Simulation summary

Formula & Symmetry & System & Functional & Remark & Result & experimental value \\
\hline
MoWNbTa & No. 216 & neutral W antisite on the Mo site ($\mathrm{W_{Mo}}$), simulation box of 32 atoms & DFT-PBEsol & - & electronic DOS in a window of about ±0.4 eV centered on the Fermi energy 0.699 states/eV per atom & - \\
orthorhombic Mo$_2$C & - & Si dopant on a C site ($\mathrm{Si_{C}}$), on 1 of 8 sublattice sites & BLYP & - & electronic DOS in a window of about ±0.4 eV centered on the Fermi energy 0.630 states/eV per atom & - \\
CoW$_3$B$_3$ & No. 63 & Mo dopant on a W site ($\mathrm{Mo_{W}}$) (15-fold site), on 1 of 18 sublattice sites & DFT-HSE06 & - & electronic DOS in a window of about ±0.4 eV centered on the Fermi energy 0.306 states/eV per atom & - \\
NiIr$_9$V$_2$ & No. 123 & neutral vacancy on the Ni sublattice ($\mathrm{v_{Ni}}$), simulation box of 48 atoms & DFT-r2SCAN & - & electronic DOS in a window of about ±0.4 eV centered on the Fermi energy 0.838 states/eV per atom & - \\
InZn$_2$LaMg & No. 22 & - & vdW-DF-cx & - & electronic DOS in a window of about ±0.4 eV centered on the Fermi energy 0.563 states/eV per atom & - \\
W$_3$NbS$_3$Se$_5$ & No. 6 & neutral Nb self-interstitial ($\mathrm{Nb_{i}}$), simulation box of 24 atoms & HSE12s & doubtful: the cells may differ in a second way, such as a distortion that only some of them made, so their differences needn't come from the stated change & electronic DOS in a window of about ±0.4 eV centered on the Fermi energy 0.219 states/eV per atom & - \\
Ga$_2$NiPd$_3$La$_2$ & No. 156 & Sr dopant on a La site ($\mathrm{Sr_{La}}$) (14-fold site), on 1 of 8 sublattice sites & DFT-PBEsol & - & electronic DOS in a window of about ±0.4 eV centered on the Fermi energy 0.569 states/eV per atom & - \\
AlTa$_2$Zr$_3$C$_2$ & No. 156 & neutral vacancy on the Zr sublattice ($\mathrm{V_{Zr}}$) (site 3 of 3), simulation box of 32 atoms & rev-vdW-DF2 & - & electronic DOS in a window of about ±0.4 eV centered on the Fermi energy 0.616 states/eV per atom & - \\
Pt5AlSn & P4/mmm & - & DFT-r2SCAN & - & electronic DOS in a window of about ±0.4 eV centered on the Fermi energy 0.468 states/eV per atom & - \\
NiNbB$_2$ & No. 62 & Al dopant on a Ni site ($\mathrm{Al_{Ni}}$), x_Al = 25% & HSE12s & - & electronic DOS in a window of about ±0.4 eV centered on the Fermi energy 0.206 states/eV per atom & - \\
C38-type AlMnGe & - & - & DFT-PBEsol & - & electronic DOS in a window of about ±0.4 eV centered on the Fermi energy 0.561 states/eV per atom; spin polarization around the Fermi energy -40.18 %; largest on-site spin moment 1.787 μB & ordered moment 1.4 μB (powder, for Mn, neutron diffraction) \\
Sc$_4$As$_3$Se & No. 65 & neutral vacancy on the Se sublattice ($\mathrm{V_{Se}}$), simulation box of 32 atoms & DFT-PBEsol & - & electronic DOS in a window of about ±0.4 eV centered on the Fermi energy 0.310 states/eV per atom & - \\
NbRb$_2$Br$_2$I$_4$ & No. 12 & Te dopant on an I site ($\mathrm{Te_{I}}$) (3-fold site), on 1 of 16 sublattice sites & DFT-PBEsol & - & electronic DOS in a window of about ±0.4 eV centered on the Fermi energy 0.640 states/eV per atom & - \\
ScLa$_3$Mg$_4$ & No. 123 & - & MS-B86bl & - & electronic DOS in a window of about ±0.4 eV centered on the Fermi energy 1.053 states/eV per atom & - \\
BiLa$_2$Te & No. 141 & neutral La self-interstitial ($\mathrm{La_{i}}$), simulation box of 32 atoms & DFT-PBEsol & - & electronic DOS in a window of about ±0.4 eV centered on the Fermi energy 0.609 states/eV per atom & - \\
In$_3$NSb$_2$ & No. 119 & neutral vacancy on the In sublattice ($\mathrm{V_{In}}$) (next to 2 N), simulation box of 30 atoms & DFT-PBEsol & - & electronic DOS in a window of about ±0.4 eV centered on the Fermi energy 0.302 states/eV per atom & - \\
InFeMn$_7$Nb$_3$ & No. 156 & - & vdW-DF-C09 & - & electronic DOS in a window of about ±0.4 eV centered on the Fermi energy 1.249 states/eV per atom & - \\
Sr$_4$PSe$_2$ & No. 63 & As dopant on a P site ($\mathrm{As_{P}}$), on 1 of 6 sublattice sites & DFT-PBEsol & - & electronic DOS in a window of about ±0.4 eV centered on the Fermi energy 0.478 states/eV per atom & - \\
Sc$_6$Mg$_2$C & No. 225 & neutral vacancy on the Mg sublattice ($\mathrm{V_{Mg}}$), simulation box of 36 atoms & DFT-PBEsol & doubtful: the average over energy may be far from the value at the Fermi level itself, and can even change the other way & electronic DOS in a window of about ±0.4 eV centered on the Fermi energy 1.185 states/eV per atom & - \\
Nb4W2Mo3 & P-3m1 & Zr substituting for Nb (14-fold site), 1 in 16 & DFT-r2SCAN & doubtful: the average over energy may be far from the value at the Fermi level itself, and can even change the other way & electronic DOS in a window of about ±0.4 eV centered on the Fermi energy 0.606 states/eV per atom & - \\
Ta5Sb4 & I4/m & neutral Ta vacancy (12-fold site), 27-atom cell & DFT-r2SCAN & - & electronic DOS in a window of about ±0.4 eV centered on the Fermi energy 0.444 states/eV per atom & - \\
AlPt$_2$ & No. 62 & - & r²SCAN-L & - & electronic DOS in a window of about ±0.4 eV centered on the Fermi energy 0.356 states/eV per atom & - \\
FeCuSb & No. 166 & Pd dopant on a Cu site ($\mathrm{Pd_{Cu}}$) (6-fold site), on 1 of 8 sublattice sites & DFT (LDA) & - & electronic DOS in a window of about ±0.4 eV centered on the Fermi energy 0.823 states/eV per atom; spin polarization around the Fermi energy -39.33 %; net spin magnetic moment per cell 13.53 μB; largest on-site spin moment 1.965 μB & - \\
B20 GaPd & - & Al dopant on a Ga site ($\mathrm{Al_{Ga}}$), on 1 of 16 sublattice sites & HISS & - & electronic DOS in a window of about ±0.4 eV centered on the Fermi energy 0.231 states/eV per atom & - \\
Rh5Al & Cmmm & Zn substituting for Al, 1 in 6 & r²SCAN+rVV10+SOC & - & electronic DOS in a window of about ±0.4 eV centered on the Fermi energy 1.098 states/eV per atom & - \\
D022 Al$_3$Nb & - & - & DFT-PBEsol & - & electronic DOS in a window of about ±0.4 eV centered on the Fermi energy 0.179 states/eV per atom & - \\
Au2AgIn2Sn & P-4m2 & Pd substituting for Sn, 1 in 4 & DFT-HSE06 & - & electronic DOS in a window of about ±0.4 eV centered on the Fermi energy 0.324 states/eV per atom & - \\
Cu$_2$Ru$_6$Ti$_7$Ta & No. 12 & two solute atoms far from each other & DFT-HSE06 & - & electronic DOS in a window of about ±0.4 eV centered on the Fermi energy 0.370 states/eV per atom & - \\
La3Co2In4 & P3 & neutral La-on-Co antisite (6-fold site), 27-atom cell & HISS & - & electronic DOS in a window of about ±0.4 eV centered on the Fermi energy 0.462 states/eV per atom & - \\
Pd$_{25}$Nb$_9$Ge$_2$ & No. 5 & two solute atoms far from each other & DFT-HSE06 & - & electronic DOS in a window of about ±0.4 eV centered on the Fermi energy 0.454 states/eV per atom & - \\
Zr4IrGa & P4/mcc & neutral Zr-on-Ga antisite, 24-atom cell & rev-vdW-DF2 & - & electronic DOS in a window of about ±0.4 eV centered on the Fermi energy 1.163 states/eV per atom & - \\
RuPt2NiAl4 & I4/mmm & Co substituting for Ni, 1 in 4 & DFT-PBEsol & - & electronic DOS in a window of about ±0.4 eV centered on the Fermi energy 0.342 states/eV per atom & - \\